formula & symmetry & system & expt. & theory & remark & result \\
\hline
Rb2PoI6 & I4/m & - & - & LDA & - & wavenumber of the lowest-lying optical phonon at the Brillouin zone centre (negative if imaginary) 25.50 cm^-1 \\
PbPtWO6 & P312 & - & - & r²SCAN & - & theoretical bandgap 2.02 eV \\
Au3Sn2In & P-6m2 & - & - & GGA-PBEsol & - & formation energy 0.02 eV atom⁻¹ \\
zinc cyanamide & R-3m & biaxially strained by -0.8% in the (11-20) plane & - & GGA-PBEsol & - & strain-induced change in total energy 1.487 meV atom⁻¹; half-trace of the in-plane stress tensor (compression negative) -2.381 GPa \\
cubic perovskite CsYbCl3 & - & +2.4% [110] uniaxial strain & - & BLYP+D3(BJ) & - & strain-induced change in total energy 1.866 meV atom⁻¹; tension-positive uniaxial stress 0.783 GPa \\
Hf3CuAl3Si2 & P-62m & - & - & HSE & doubtful: it includes the strain energy of another functional's geometry & formation energy -0.56 eV atom⁻¹ \\
tetradymite-type Te2Bi2Se & - & - & - & rev-vdW-DF2 & - & wavenumber of the lowest-lying optical phonon at the Brillouin zone centre (negative if imaginary) 37.96 cm^-1 \\
Sr2TiRuO6 & I4/m & under an applied pressure of 10 GPa & - & r²SCAN & - & density of states N(E) averaged over approximately EF ± 0.2 eV 0.201 states/eV per atom; spin polarisation near the Fermi level -100 %; max. atomic spin moment ms 1.227 μB \\
CaMgS2 & Cmcm & - & - & GGA-PBEsol & - & total energy with respect to the R-3m structure 76.52 meV atom⁻¹ \\
ScFeO3 & R-3c & - & - & WC & - & magnetic moment per atom 0.68 Bohr magnetons per atom \\
calcium metagermanate & R-3 & - & CaGeO3 (P-1): formation enthalpy = -1280 kJ/mol (298 K, thermochemical tables) & HSE & - & formation energy -2.30 eV atom⁻¹ \\
Rb2Te5 & C2/m & - & - & GGA-PBEsol & - & formation energy -0.52 eV atom⁻¹ \\